Computed values

compound & symmetry & system & method & remark & result & measured \\
\hline
Mg$_{2}$PbF$_{6}$ (magnesium lead fluoride) & P$\bar{3}$1m & (10$\bar{1}$1) surface, film thickness 10.3 Å & HSE06 hybrid DFT & - & VBM depth below vacuum 8.42 eV & - \\
Ta-W-Mo compound Ta$_{2}$W$_{3}$Mo$_{2}$ & C2/m & neutral missing W atom (next to 2 Mo, 4 Ta and 2 W), 28 atoms per supercell & r2SCAN meta-GGA & - & mean radial displacement of the defect's first coordination shell (positive outward) -0.051 Å; greatest distance moved by any host atom 0.077 Å & - \\
ordered Na$_{0.5}$Li$_{0.5}$VSe$_{0.25}$S$_{1.75}$ & Cm & - & DFT (PBEsol) & - & longitudinal sound velocity v$_{l}$ (polycrystalline) 6.389 km/s; polycrystalline shear wave velocity 3.829 km/s; Debye temperature (elastic) 508.9 K & - \\
Mg2HfZrRh2Ga2 & P-4m2 & - & r2SCAN meta-GGA & - & volume per atom 16.8 Å³/atom & - \\
potassium hydrogen sulfide (KHS) & R3m & (11$\bar{2}$0) surface, film thickness 12.3 Å & HSE06 hybrid DFT & - & E$_{vac}$ − E$_{CBM}$ 1.44 eV & - \\
Zr$_{3}$FeN (zirconium iron nitride) & Cmcm & (1 1 0) surface, film thickness 12.5 Å & DFT-LDA & - & DOS within ~0.2 eV of E$_{F}$ 0.765 states/eV per atom & - \\
ilmenite-type LiNbO3 & R-3 & Sb substituting for Nb, 1 in 8 & evGW0@r²SCAN & - & calculated max. energy gap near E$_{F}$ 5.840 eV; calculated energy of the lowest unoccupied state relative to the highest occupied state 5.840 eV & undoped LiNbO3 (ferroelectric, congruent, R3c): optical gap 3.94 eV (UV-VIS absorption) \\
Y8O3N & C222 & - & optPBE-vdW & doubtful: it includes the strain energy of another functional's geometry & mixing energy relative to Y$_{2}$O and Y$_{2}$N in the I41/amd structure -12.10 meV atom⁻¹ & - \\
Pt8Au & I4/mmm & - & r2SCAN meta-GGA & - & unit cell dimension a 8.397 Å; c lattice constant 3.961 Å & - \\
Ti3Pd4Sb4 & I-42m & - & r2SCAN meta-GGA & - & volume per atom 21.2 Å³/atom & - \\
Ca$_{2}$ZrO$_{4}$ (calcium zirconium oxide) & Pbam & (1 0 0) surface, film thickness 14.2 Å & SevenNet-l3i5 (machine-learned potential) & - & surface energy σ 1.22 J/m² & - \\
ordered AlP$_{0.25}$As$_{0.75}$ & Pmn2$_{1}$ & - & HSE06 hybrid DFT & - & calculated max. energy gap near E$_{F}$ 1.997 eV; calculated energy of the lowest unoccupied state relative to the highest occupied state 1.997 eV & - \\
Ca4Ag16Bi3Sb & P-43m & - & DFT (PBEsol) & - & G$_{VRH}$ 27.60 GPa; modulus of elasticity (Hill average) 74.30 GPa; highest Γ-point phonon frequency of the simulation cell 218.2 cm⁻¹; mixing energy relative to CaAg$_{4}$Bi and CaAg$_{4}$Sb in the F$\bar{4}$3m structure -0.620 meV atom⁻¹; Poisson's ratio (Voigt–Reuss–Hill average) 0.346; longitudinal sound velocity v$_{l}$ (polycrystalline) 3.639 km/s & - \\
Li$_{4}$ZnN$_{2}$ (lithium zinc nitride) & R$\bar{3}$m & (11$\bar{2}$0) surface, film thickness 9.0 Å & mBEEF & - & VBM depth below vacuum 4.16 eV & - \\
ordered Cs$_{0.5}$Rb$_{0.5}$MgBi & P4mm & neutral missing Rb atom, relative to the pure elements, supercell of 24 atoms & PET-OMat-S (machine-learned potential) & - & defect formation enthalpy ΔH$_{f}$ 1.21 eV & - \\
Ag-Cu-Al compound Ag$_{3}$Cu$_{2}$Al$_{3}$ & P3m1 & - & EAM (force field) & without LO-TO splitting & highest optical phonon frequency at Γ 278 cm⁻¹ & - \\
K$_{2}$Cd$_{2}$STe$_{2}$ & C2/m & neutral native Te interstitial, relative to the pure elements, supercell of 28 atoms & mBEEF & doubtful: it includes the strain energy of another functional's geometry & defect formation enthalpy ΔH$_{f}$ 0.95 eV & - \\
CaCo$_{2}$P$_{2}$ (calcium cobalt phosphide) & P4/nmm & (1 0 0) surface, film thickness 15.4 Å & HISS & - & calculated band gap 0.00 eV & - \\
Hf$_{2}$B$_{3}$ (hafnium boride) & Cmcm & (1 0 0) surface, film thickness 5.2 Å & HSE06 hybrid DFT & - & calculated band gap 0.00 eV & - \\
2H delafossite silver aluminum oxide & - & S-on-O substitution, substitution level 1/16 & SevenNet-0 (machine-learned potential) & - & substitution energy E$_{sub}$ 3.46 eV & - \\
Ca-Cu-Zn compound Ca$_{3}$Cu$_{7}$Zn$_{2}$ & C2/m & - & r²SCAN+D4 & - & DOS within ~0.4 eV of E$_{F}$ 0.450 states/eV per atom & - \\
Fe-Mo compound Fe$_{2}$Mo & P6$_{3}$/mmc & - & HSE06 hybrid DFT & - & magnetization M 1.91 μB/atom & - \\
Ir-Au-Zn compound Ir$_{2}$AuZn$_{3}$ & P4/mmm & (1 1 0) surface, film thickness 4.4 Å & r²SCAN+SOC & - & DOS within ~0.2 eV of E$_{F}$ 0.872 states/eV per atom & - \\
MgCu$_{2}$SiS$_{4}$ & I$\bar{4}$2m & - & HSE06 hybrid DFT & - & calculated band gap 2.96 eV & MgCu2SiS4 (orthorhombic, Pmn21): band gap 3.2 eV \\
B$_{4}$P$_{3}$As & P3m1 & neutral missing B atom (site 3 of 4), 32 atoms per supercell & r2SCAN meta-GGA & - & mean radial displacement of the defect's first coordination shell (positive outward) 0.017 Å; greatest distance moved by any host atom 0.040 Å & - \\
silver thioarsenate (Ag$_{3}$AsS$_{4}$) & Pmn2$_{1}$ & vanadium-on-Ag substitution (site 2 of 2), substitution level 1/12 & RS-DDH & - & calculated max. energy gap near E$_{F}$ 0.779 eV; calculated energy of the lowest unoccupied state relative to the highest occupied state 0.779 eV & - \\
beta-niobium subcarbide(11$\bar{2}$0) surface & - & film thickness 8.1 Å & HISS & - & calculated band gap 0.00 eV & bulk NbC0.5 (alloy, orthorhombic): band gap 0 eV (a metal, no gap) \\
CaCu$_{4}$P$_{2}$ (calcium copper phosphide) & P4$_{2}$/mnm & - & r2SCAN meta-GGA & - & E$_{form}$ -0.51 eV/atom & - \\
Zr6B2CS3 & P-1 & neutral C-on-B antisite, 36-atom cell, from the pure elements & DFT (PBEsol) & - & defect formation enthalpy ΔH$_{f}$ -0.57 eV & - \\
CdI2-type hafnium ditelluride & - & I-on-Te substitution, substitution level 1/18 & HSE12s & - & DOS within ~0.4 eV of E$_{F}$ 0.226 states/eV per atom & - \\
SrZnAsF & P4/nmm & (100) surface, 8.1 Å film & TASK & - & E$_{vac}$ − E$_{CBM}$ 1.40 eV & - \\
Ru3Pt2 & I4/mmm & neutral Pt vacancy, 25-atom cell & SCAN & - & DOS within ~0.4 eV of E$_{F}$ 1.014 states/eV per atom & - \\